Pd3ThS4 (Pm-3n) was studied in r²SCAN, where its mean atomic volume equals 19 Å³/atom.
Ta2WN5 (C2/m) was studied in r²SCAN, where its mean atomic volume equals 13 Å³/atom.
Within r²SCAN, NaAgMoO4 (Imma) is found to have a mean atomic volume of 14 Å³/atom.
Ca2Mg (Fddd) was studied in r²SCAN, where its mean atomic volume equals 37 Å³/atom.
Within r2SCAN+rVV10, Ti7S13 (P321) is found to have a mean atomic volume of 22 Å³/atom.
Ti8Sn15TeO48 (Cm) was studied in HSE, where its mean atomic volume equals 12 Å³/atom.
W3Mo (Fm-3m) was studied in r²SCAN, where its mean atomic volume equals 16 Å³/atom.
Within r2SCANh, Li2CuSnBS5 (C222_1) is found to have a mean atomic volume of 18 Å³/atom.
ZrNi4In (F-43m) was studied in r²SCAN, where its mean atomic volume equals 13 Å³/atom.
Li3Zn2Be2Al3S10 (P1) was studied in r²SCAN, where its mean atomic volume equals 18 Å³/atom.
Within r²SCAN, AgAuAl2O4 (P2/m) is found to have a mean atomic volume of 11 Å³/atom.
Tl2Ba3Mo3Re2O20 (I41/a) was studied in r²SCAN, where its mean atomic volume equals 17 Å³/atom.
K4Sn3GeO6 (R3) was studied in r2SCAN+rVV10, where its mean atomic volume equals 20 Å³/atom.
TaNi4IrBi2 (P4/mmm) was studied in r²SCAN, where its mean atomic volume equals 20 Å³/atom.
Ru2ZrGa (P4/mmm) was studied in r²SCAN, where its mean atomic volume equals 15 Å³/atom.
Within r²SCAN, Nb3Fe3Si2 (R-3m) is found to have a mean atomic volume of 14 Å³/atom.
Within r²SCAN, Zr(TeO3)2 (P2_1) is found to have a mean atomic volume of 16 Å³/atom.
As measured, LiNbO3 (R-3c) has a volume of 10.29 Å³/atom (diffraction). paraelectric LiNbO3 was studied in r2SCAN+rVV10, where its mean atomic volume equals 11 Å³/atom.
Within r2SCAN+rVV10, SrBi2O4 (P2_1/m) is found to have a mean atomic volume of 18 Å³/atom.
LaBe3N3 (Pm-3n) was studied in r²SCAN, where its mean atomic volume equals 9 Å³/atom.
Within r²SCAN, CmGa15As16 (I-43m) is found to have a mean atomic volume of 24 Å³/atom.
Experiment gives HgAl2S4 (I-4) a volume of 22.07 Å³/atom (diffraction). Within r²SCAN, HgAl2S4 (Fd-3m) is found to have a mean atomic volume of 20 Å³/atom.
Within r2SCAN+rVV10, CsMgCl3 (P6_3/mmc) is found to have a mean atomic volume of 27 Å³/atom.
ZrGaSi (Cmcm) was studied in r²SCAN, where its mean atomic volume equals 17 Å³/atom.